First-principles data

At the revTPSS level, NiLa3 (space group Pnma) shows a cell volume per atom of 29.0 Å³ per atom.
At the rev-vdW-DF2 level, rock-salt VN (space group Fm-3m) shows an elastic stiffness coefficient c33 of 647 GPa, an elastic stiffness coefficient c44 of 126 GPa and an elastic stiffness coefficient c66 of 126 GPa. In experiments on VN (Fm-3m), the C44 is 133 GPa (film, line-focus acoustic microscopy).